First-principles data

Calculations on post-perovskite MgGeO3 (Cmcm) with r2SCAN meta-GGA yield a calculated direct gap Eg,dir of 3.625 eV. When MgGeO3 (Pbca) is measured, the optical gap is 5.68 eV (polycrystal, 295 K, diffuse reflectance).